Simulation summary

We ran GGA-PBEsol on InN₆Y₅ (C2/m, no. 12) and found that its volume is 14.0 Å3/atom.
We ran GGA-PBE on AgIn (P-6m2) (+2% biaxial strain in the (11-20) plane) and found that its volume is 21.6 Å3/atom.
We ran Stillinger-Weber (force field) on SSeZn₂ (P4̄m2, no. 115) (-1.2% uniaxial strain along [001]) and found that its volume is 21.4 Å3/atom.
In the lab, Cu2O (Pn-3m) shows a C11 of 121 GPa, a C12 of 105 GPa (cuprite, simple cubic, quoted earlier experiment) and a C44 of 10.9 GPa (cubic). When cuprite Cu₂O is calculated with AM05, the elastic constant C11 is 124.6 GPa, the elastic constant C12 is 120.0 GPa and the elastic constant C44 is -6.93 GPa.
We ran GFN1-xTB (tight binding) on MoS₂Se₂W (Pm, no. 6) (+4.5% uniaxial strain along [100]) and found that its energy difference ΔE with respect to the unstrained lattice is 16.07 meV/atom and its uniaxial stress (+ tensile, − compressive) is 6.075 GPa.
When Ca₃CdO₄ (Cmmm, no. 65) (-0.5% uniaxial strain along [100]) is calculated with PET-OMAD-S (machine-learned potential), the lowest zone-centre optic mode frequency (negative when imaginary) is 107.1 cm⁻¹.
We ran PBE+U on MnO₄SnZn (Pnma, no. 62) and found that its highest spin moment of any atom is 4.620 μB.
We ran GGA-PBE on PbSnS2 (R-3m) and found that its volume is 25.9 Å3/atom.
We ran GGA-PBE on L12 Ir₃Nb and found that its DOS within ~0.2 eV of E_F is 0.409 states/eV per atom, its average Fermi velocity is 5.956 10⁵ m/s, its shear modulus (VRH average) is 199.3 GPa, its E_Hill is 495.3 GPa, its elastic constant C11 is 511.2 GPa and its elastic constant C12 is 224.7 GPa.
We ran GGA-PBEsol on Cl₂Sc (Fm3̄m, no. 225) and found that its formation energy per atom is -1.68 eV atom⁻¹.
When GeK₂O₄Pb (C2, no. 5) is calculated with GGA-PBEsol, the volume is 17.4 Å3/atom.
In the lab, MoSSe (Janus 2H-type monolayer, P3m1) shows a highest zone-centre phonon of 441 cm⁻¹ (monolayer, 298 K, Raman). When MoSSe (P6̄m2, no. 187) (at 2 GPa) is calculated with GFN1-xTB (tight binding) (remark: doubtful: it relaxed to a cell whose proportions differ from the given one's by over 8%; without LO-TO splitting), the top zone-centre optical mode is 396 cm⁻¹.
Experimentally, unstrained O2Zr (cubic, Fm-3m) has a refractive index of 2.2536 (at 361.051 nm, 298 K, yttria-stabilised cubic zirconia). Experimentally, unstrained O2Zr (phase not stated) has an electronic permittivity of 4.8 (from refractive index squared) and a size of the birefringence of 0.07. When O₂Zr (P4₂/mnm, no. 136) (on the lattice of TiO2) is calculated with GGA-PBE, the lowest zone-centre optic mode frequency (negative when imaginary) is -215.0 cm⁻¹, the average high-frequency dielectric constant is 5.086, the directionally averaged long-wavelength refractive index is 2.255 and the signed birefringence (n_ε − n_ω) is 0.066.
When delta-NW (at 8 GPa) is calculated with r²SCAN, the DOS within ~0.2 eV of E_F is 0.481 states/eV per atom and the average Fermi velocity is 7.496 10⁵ m/s.
We ran GGA-PBE on As₄CMoW₄ (P3m1, no. 156) (-1.5% biaxial strain in the (11-20) plane) and found that its volume is 14.8 Å3/atom.
We ran PET-MAD-S 1.6 (machine-learned potential) on AlSiTi₃ (Pm3̄m, no. 221) and found that its lowest zone-centre optic mode frequency (negative when imaginary) is -54.05 cm⁻¹.